DFT results

| compound | space group | measured | theory | bulk elastic modulus [GPa] |
|---|---|---|---|---|
| bismuthinite (Bi2S3) | Pnma | bulk modulus 36.6 GPa (pressure-volume equation of state) | PBE0, Reuss's bound, as under hydrostatic pressure | 20 |